Calculated properties

At the PBE level, Ta2YLaO8 (C2, monoclinic) (biaxial ε∥ = +0.75%, (001) plane) shows a longest distance from O to its first shell of neighbours of 1.946 Å and a strain normal to the (001) plane of -0.668 %.
According to PBE, a sheet of InS (indium monosulfide) (+6% in-plane biaxial strain) has an energy relative to the unstrained cell of 47.56 meV/atom and a mean in-plane stress, positive in tension of 3.471 N/m.
At the r2SCAN level, Ti2HfBa3O9 (Amm2, orthorhombic) (-2.4% strain applied along the [001] axis) shows an energy relative to the unstrained cell of 5.651 meV/atom and a uniaxial stress, positive in tension of -5.385 GPa.
At the rSCAN level, PbGe (F-43m, cubic) shows a volume of 31.9 Å³/atom.
At the PBEsol level, MgZnO2 (P-3m1) shows a volume of 9.5 Å³/atom.
According to PET-MAD-S 1.6 (machine-learned potential), RbCs5I6 (P2/m, monoclinic) has a bulk modulus of 12 GPa.
As measured, SiC (F-43m) has a volume of 10.35 Å³/atom (diffraction). According to PBEsol+D3(BJ), 3C-silicon carbide (F-43m, cubic) has a volume of 10.2 Å³/atom.
According to PET-OMat-S (machine-learned potential), FeCoPtNi (Pmmm) (+2% uniaxial strain along [010], other dimensions held) has an energy relative to the unstrained cell of 3.906 meV/atom and a uniaxial stress, positive in tension of 4.973 GPa.
At the LDA level, Ge2CO2 (I-4m2, tetragonal) (+1% biaxial strain in (001), no Poisson relaxation) shows a theoretical smallest direct gap of 1.379 eV.
According to MACE-MPA-0 (machine-learned potential), V4Ni4GaSi3 (P-43m) has a bulk modulus of 152 GPa.
According to PBE, HfLi2N2 (P-3m1, trigonal) has a shear modulus (Hill average) of 118.6 GPa, a Young's modulus (Hill average) of 274.9 GPa, an elastic constant C11 of 363.4 GPa, an elastic constant C12 of 64.18 GPa and an elastic constant C13 of 53.94 GPa.
At the r2SCAN level, B2 CoAl (Pm-3m, cubic) shows a volume of 11.2 Å³/atom.
At the r2SCAN level, Mg3PAs (Pmm2, orthorhombic) (biaxial ε∥ = +2%, (001) plane) shows a volume of 23.4 Å³/atom.
In the lab, SiO2 (alpha, P3121) shows a formation enthalpy of -910.94 kJ/mol (298 K). According to LDA, SiO2 (silica) (C2/m, monoclinic) has an energy of formation of -3.00 eV/atom.
At the PBEsol level, Rh2AgCu3 (Pm) shows a density of 10.68 g/cm³, a mean distance to the nearest neighbour of 2.577 Å, a lattice constant a of 4.570 Å, a lattice constant b of 2.659 Å, a lattice constant c of 6.452 Å and a β of the conventional cell of 90.74 °.
At the PBE+D4 level, ordered InP0.5Sb0.5 (P-4m2, tetragonal) shows a volume of 30.3 Å³/atom.